Task: estimate the r²SCAN result for a (101)-oriented surface of MoCr8 [I4/mmm] (8.1 Å thick).
Answer: density of states N(E) averaged over approximately EF ± 0.2 eV 0.932 states/eV per atom

Q: What does TM give for a neutral Pd monovacancy (VPd) (site 3 of 3) in Pd3NiSe6 [R3] (simulation box of 30 atoms)?
A: The density of states N(E) averaged over approximately EF ± 0.4 eV is 0.555 states/eV per atom.

Q: What does BEEF-vdW give for the (001) surface of K2TlVSe4 [I-42m] (19.1 Å film) (remark: doubtful: it includes the strain energy of another functional's geometry)?
A: The specific surface energy is 0.22 J/m².

Q: What does r²SCAN give for a neutral Ni-on-Cr antisite (NiCr) in weberite Na2NiCrF7 (44-site supercell, all Δμ = 0 relative to the elemental phases) (remark: not the ground state)?
A: The formation enthalpy is 4.45 eV.

Task: estimate the r²SCAN result for Ti5CrN6 [C2/m] (remark: not the ground state).
Answer: magnetization M 0.23 μB/atom

Q: What does SCAN+rVV10 give for Sb substituting for Si (SbSi) in Y3Ag3Si2Ge [P31m] (substituted fraction x = 1/6)?
A: The substitution energy is -0.18 eV.

Task: estimate the PBEsol+DMFT result for Cu substituting for Mn (CuMn) in MnIn2GeO6 [R3] (substituted fraction x = 1/4).
Answer: maximum long-time d-shell magnetic moment in the paramagnetic phase 4.822 μB and max. d-shell μ_inst 4.839 μB

Q: What does HSEsol give for a (010)-oriented surface of Ti2Se3 [P21/m] (5.3 Å thick) (remark: doubtful: this k-mesh is coarse for a metal)?
A: The E_vac − E_CBM is 4.67 eV.

Q: What does r²SCAN give for Ta4Co3IrGe4 [Pm]?
A: The density of states N(E) averaged over approximately EF ± 0.4 eV is 0.436 states/eV per atom and the mixing energy relative to TaCoGe and TaIrGe in the Pnma structure is 3.783 meV atom⁻¹.

Q: What does r2SCAN+D3(BJ) give for Ba substituting for Cs (Ba_Cs) in Cs2VCl4Br2 [I4/mmm] (substituted fraction x = 1/8)?
A: The density of states N(E) averaged over approximately EF ± 0.4 eV is 0.253 states/eV per atom, the spin polarisation of the electronic states near the Fermi level is 99.94 %, the cell spin magnetic moment is 5 μB and the largest local spin magnetic moment μ_spin is 1.240 μB.

Q: What does DFT-LDA give for In8Ga [I4/mmm]?
A: The computed band gap is 0.00 eV.

Task: estimate the r2SCAN+rVV10 result for Fe substituting for Al (FeAl) in monoclinic aluminum niobate (dopant: Fe, 12.5%).
Answer: cell spin magnetic moment 5 μB and largest local spin magnetic moment μ_spin 3.989 μB

Q: What does HSE give for a (110)-oriented surface of BaSrAgBi [F-43m] (8.6 Å thick)?
A: The E_vac − E_CBM is 2.82 eV.

Task: estimate the r²SCAN result for Y substituting for Sc (YSc) in B1 scandium nitride (substituted fraction x = 1/27).
Answer: substitution energy 1.02 eV

Task: estimate the HSE result for C substituting for B (CB) in Pd5Cu5B2 [F-43m] (substituted fraction x = 1/4).
Answer: density of states N(E) averaged over approximately EF ± 0.4 eV 0.219 states/eV per atom

Q: What does DFT-LDA give for Sr2SiS4 [Ama2]?
A: The computed max. energy gap near EF is 3.226 eV and the computed HOMO-LUMO energy gap ΔEHL is 3.226 eV.
In experiments on Sr2SiS4 (monoclinic P21/m), the band gap is 4.35 eV (powder, diffuse reflectance).

Task: estimate the r²SCAN result for the (10-10) surface of CsKNa2Te2 [P-3m1] (13.9 Å film).
Answer: ionization potential (IP) 4.12 eV

Q: What does vdW-DF2 give for Ge substituting for P (GeP) (site 3 of 3) in Ga4Al3P7 [R3] (substituted fraction x = 1/21)?
A: The computed max. energy gap near EF is 1.392 eV and the computed HOMO-LUMO energy gap ΔEHL is 0.000 eV.

Q: What does SevenNet-l3i5 (machine-learned potential) give for H8N2ClF [F-43m]?
A: The enthalpy of formation is -0.72 eV/atom.

Q: What does WC give for Bi substituting for Ta (BiTa) (site 4 of 4) in a sheet of Ta4WSe10 (substituted fraction x = 1/8)?
A: The density of states N(E) averaged over approximately EF ± 0.4 eV is 0.459 states/eV per atom.

Task: estimate the DFT-LDA result for a (001)-oriented surface of K2TlBr3 [Immm] (13.9 Å thick).
Answer: ionization potential (IP) 5.25 eV

Task: estimate the r²SCAN result for a neutral Ca monovacancy (VCa) in CaAl2S2Se2 [Cccm] (simulation box of 56 atoms).
Answer: average outward displacement of the defect's nearest neighbors 0.075 angstrom and maximum atomic displacement in the host lattice 0.135 angstrom

Task: estimate the DFT-LDA result for a (11-20)-oriented surface of strontium hexafluorogermanate [R-3m] (10.7 Å thick).
Answer: ionization potential (IP) 9.64 eV

Q: What does r²SCAN give for Zr2MoFe3 [R-3m]?
A: The lattice constant a is 5.093 angstrom and the c lattice constant is 12.57 angstrom.

Q: What does PBEsol+DMFT give for Pb substituting for Tl (PbTl) in Pd3TlH [Pm-3m] (substituted fraction x = 1/7)?
A: The maximum long-time d-shell magnetic moment in the paramagnetic phase is 0.018 μB and the max. d-shell μ_inst is 0.679 μB.

Q: What does rVV10 give for a sheet of CoPt3Se8 [R-3m] (2 layers)?
A: The energy of cleavage is 0.53 J/m².

Task: estimate the GGA-PBEsol result for a (110)-oriented surface of MgIrCoAl [F-43m] (16.8 Å thick).
Answer: magnetization M 0.09 μB/atom

Task: estimate the HSE result for a 2D slab of HfZr2S3Se3.
Answer: computed max. energy gap near EF 1.513 eV and computed HOMO-LUMO energy gap ΔEHL 1.513 eV

Q: What does r²SCAN give for the (010) surface of Ag5Cu4 [Fmmm] (4.0 Å film)?
A: The density of states N(E) averaged over approximately EF ± 0.2 eV is 0.333 states/eV per atom.

Q: What does rSCAN give for Pb substituting for Ge (PbGe) in Mo4AlGeC2 [P-6m2] (substituted fraction x = 1/4) (remark: doubtful: it includes the strain energy of another functional's geometry)?
A: The substitution energy is 1.55 eV.

Q: What does r2SCAN+SOC give for a neutral interstitial B atom (B_i) in SrMg4Ga2 [Cmmm] (simulation box of 42 atoms)?
A: The density of states N(E) averaged over approximately EF ± 0.4 eV is 0.369 states/eV per atom.

Q: What does GGA-PBEsol give for MnReAu2Ga4 [C2/m]?
A: The mean interatomic distance between manganese and its 12 nearest neighbouring atoms is 2.731 angstrom and the mean interatomic distance between rhenium and its 12 nearest neighbouring atoms is 2.730 angstrom.